DFT results

According to PBEsol, a (11-20) slab of La5As4Bi in R-3m, rhombohedral (film 6.5 angstroms in thickness) has a γ_surf of 1.20 J/m^2.
At the PBEsol level, Sr5Ta4O15 in P-3m1 shows an electron effective mass m* of 0.73 m_0.
According to PBEsol, a neutral P interstitial in Ga4Al3P3As4 in R3m (42-atom cell) (remark: doubtful: it relaxed to a cell whose proportions differ from the given one's by over 8%) has a M_tot per cell of 0.251 Bohr magnetons and a largest atomic spin magnetic moment of 0.028 Bohr magnetons.
At the HSE06 level, a (110) slab of L21 Rh2NiSn (film 6.5 angstroms in thickness) shows a magnetic moment of 0.51 Bohr magnetons per atom.
At the optPBE-vdW level, the point defect Sn_Fe in FeAl6 in Cmcm, orthorhombic (1/4 substitution) shows an electronic density of states near the Fermi level (within about 0.4 eV) of 0.437 states/eV per atom.
At the HISS level, the point defect Ag_Rh in TiVRhGa in F-43m, cubic (1/8 substitution) shows a calculated largest gap near EF of 0.912 eV, a calculated energy separation between the highest filled and lowest empty states of 0.912 eV, a M_tot per cell of 26 Bohr magnetons and a largest atomic spin magnetic moment of 2.642 Bohr magnetons.
According to PET-OMAD-S (machine-learned potential), Ru4Sb3AsS4 in P1, triclinic has a transverse acoustic velocity vT in polycrystalline form of 3.356 km/s and an elastic-constant Debye temperature TD of 426.2 K.
At the r2SCAN level, Ta3Mo3Si8 in Amm2, orthorhombic shows a formation energy from the elements of -0.36 eV/atom.
According to PET-OMat-S+D3(BJ) (machine-learned potential), a two-dimensional structure of ZrSnS4 in C2/c, monoclinic (1L nanosheet) has a formation energy from the elements of -0.96 eV/atom.
According to HSE06, CoRhF6 in R-3, rhombohedral has a largest atomic spin magnetic moment of 2.784 Bohr magnetons.
According to PBEsol, a (110) slab of Cu2HgGeS2Se2 in Fmm2, orthorhombic (film 14.0 angstroms in thickness) has a γ_surf of 0.58 J/m^2.
At the HSE06 level, TaNbNi in Fddd, orthorhombic (remark: doubtful: it includes the strain energy of another functional's geometry) shows a formation energy from the elements of -0.15 eV/atom.
According to HSE06, the (110) surface of Rb2KOCl in Cmcm (11.8 Å film) has an average nearest-neighbor distance ⟨dNN⟩ of 2.741 angstrom, a distance between the top and bottom atomic planes of the slab of 10.28 angstrom and a shortest interatomic distance of 2.525 angstrom.
According to LDA, a (001) slab of Sr3MgIn in Cmcm, orthorhombic (film 5.8 angstroms in thickness) (remark: doubtful: it includes the strain energy of another functional's geometry) has a γ_surf of 0.67 J/m^2.
At the N12 level, the point defect Sn_In in Y3InO in Pm-3m, cubic (1/8 substitution) shows an energy of substitution of -0.33 eV.
At the SOGGA level, CsIO3 in Pmn2_1, orthorhombic shows a mean atomic volume of 19.3 Å3/atom. Experiment gives CsIO3 (R3m) a volume of 20.37 Å³/atom (296 K, diffraction).
According to rVV10, TaW3Se8 in Imm2, orthorhombic has an electronic density of states near the Fermi level (within about 0.4 eV) of 0.322 states/eV per atom.
At the r2SCAN level, a (001) slab of epsilon-Cu3Sn in Pmmn, orthorhombic (film 9.6 angstroms in thickness) shows an average nearest-neighbor distance ⟨dNN⟩ of 2.571 angstrom, a distance between the top and bottom atomic planes of the slab of 8.122 angstrom and a shortest interatomic distance of 2.481 angstrom.
According to PBEsol, a (11-20) slab of DyTlSe2 in R-3m, rhombohedral (film 4.1 angstroms in thickness) has a γ_surf of 0.51 J/m^2.
At the r2SCAN level, ZrIr5P in P4/mmm shows a unit-cell edge length a of 3.955 angstrom and a c of 6.723 angstrom.
According to rev-vdW-DF2, the point defect Va_Pt^0 in Mg4YPt2 in P4_2/mnm, tetragonal (simulation box of 28 atoms) has an electronic density of states near the Fermi level (within about 0.4 eV) of 0.519 states/eV per atom.
According to HSE06, a neutral C interstitial in In4Bi3 in R-3 (28-atom cell) has an electronic density of states near the Fermi level (within about 0.4 eV) of 0.397 states/eV per atom.
According to MACE-MPA-0 (machine-learned potential), ordered Hf0.5Zr2.5C2 in C2/m, monoclinic has a Hill-averaged shear modulus GH of 101.8 GPa, an E_VRH of 254.7 GPa, a Hill-averaged Poisson ratio of 0.251, a polycrystalline longitudinal sound velocity of 6.459 km/s, a transverse acoustic velocity vT in polycrystalline form of 3.725 km/s and an elastic-constant Debye temperature TD of 494.4 K.
At the LDA level, the point defect Va_Li^0 in K2LiSb in Cmcm, orthorhombic (32-atom cell, μi = μi(pure element)) (remark: doubtful: it includes the strain energy of another functional's geometry) shows a ΔEf of 1.52 eV.
According to r2SCAN, the point defect Cr_Mn (site 1 of 3) in Li7Mn5O12 in P2/m, monoclinic (1/10 substitution) has an electronic density of states near the Fermi level (within about 0.4 eV) of 0.038 states/eV per atom, a spin polarisation near the Fermi level of 59.60 %, a M_tot per cell of 35 Bohr magnetons and a largest atomic spin magnetic moment of 3.435 Bohr magnetons.
At the PBEsol level, a (001) slab of Pt2Cu3 in P4_2/m, tetragonal (film 7.6 angstroms in thickness) shows an electronic density of states near the Fermi level (within about 0.2 eV) of 0.773 states/eV per atom.
At the r2SCAN level, the point defect Ca_Se^0 (next to 6 La) in CaLa3Se4 in Pm-3m, cubic (simulation box of 32 atoms) shows a mean outward relaxation of the nearest neighbours around the defect of 0.115 angstrom and a maximum displacement of a host atom from its unrelaxed position of 0.115 angstrom.
At the r2SCAN+SOC level, Nb7B6S in P-1, triclinic (small pair separation) (remark: doubtful: it includes the strain energy of another functional's geometry) shows an energy of the pair relative to the two isolated defects of 0.049 eV.
At the PBEsol level, the point defect Nb_Zr (8-fold site) in Zr5Pt3 in P6_3/mcm, hexagonal (1/20 substitution) shows an energy of substitution of 0.25 eV.
According to PBEsol, the point defect Va_N^0 (site 4 of 5) in Hf2Nb4CN5 in P3m1, trigonal (simulation box of 48 atoms) has an electronic density of states near the Fermi level (within about 0.4 eV) of 0.380 states/eV per atom.
According to r2SCAN, the point defect Cd_Ir in Cu3Au-type NbIr3 (1/24 substitution) has a unit-cell edge length a of 3.912 angstrom, a mean distance between the dopant and its 12 nearest neighbours of 2.819 angstrom and a ΔV/V (per-atom volumes) of 0.987 %.
According to PET-OMAD-S (machine-learned potential), the point defect Ga_In in Pt9ZnIn2 in P4/mmm, tetragonal (1/4 substitution) has an energy of substitution of -0.26 eV.